Task: estimate the r2SCAN+rVV10 result for Mo2S8TaW (space group Cm) (remark: doubtful: it includes the strain energy of another functional's geometry).
Answer: formation energy -1.08 eV/atom

Q: What does PBEsol give for a (001) slab of cobalt disulfide (CoS2) (space group Pa-3) (film 5.4 angstroms in thickness)?
A: The largest spin moment on one atom is 0.763 μB.

Q: What does EAM (force field) give for the (10-10) surface of W2Mo (space group P-3m1) (15.4 Å film)?
A: The surface energy is 2.99 J/m2.

In the lab, MoTe2 (P63/mmc) shows an electron affinity of 4.14 eV (film, 5.6 nm, UPS valence edge combined with the Tauc gap).
Task: estimate the rev-vdW-DF2 result for an atomically thin sheet of alpha-molybdenum ditelluride (1 ML).
Answer: electron affinity 4.00 eV

Q: What does PBE give for a CrMoN2(10-10) slab (space group P6_3/mmc) (film 4.8 angstroms in thickness) (remark: doubtful)?
A: The mean distance to the nearest neighbour is 2.025 Å, the distance between the film's outermost nuclei is 4.629 Å and the shortest distance between two atoms is 1.972 Å.

Q: What does PBE give for AuPd2Pt12 (space group C2/m) (remark: doubtful)?
A: The density of states within about 0.4 eV of the Fermi level is 1.471 states/eV per atom.

In the lab, LaAlO3 (R-3c) shows a formation enthalpy of -3588 kJ/mol for La2Al2O6 (298 K).
Q: What does r2SCAN give for rhombohedral LaAlO3 (space group R-3c)?
A: The formation energy is -3.62 eV/atom.

In experiments on Co (Fm-3m), the volume is 11.17 Å³/atom (diffraction).
Task: estimate the MEAM (force field) result for dhcp cobalt.
Answer: volume 11.1 Å³/atom